Computed values

wurtzite InN (P63mc), -1.5% uniaxial strain along [1-100]; PET-OMat-S (machine-learned potential); volume: 16.0 Å3/atom; vs experiment: unstrained InN (P63mc): volume = 15.39 Å³/atom (diffraction)
B₂CTe (#122); DFT-PBEsol; volume: 11.4 Å3/atom
ordered Hf₀.₅Zr₀.₅Mo (#225); hybrid DFT (HSE06) (remark: doubtful: it includes the strain energy of another functional's geometry); E_form: 0.18 eV per atom
MgAg₂GeTe₄ (#82); DFT (r2SCAN); E_form: -0.33 eV per atom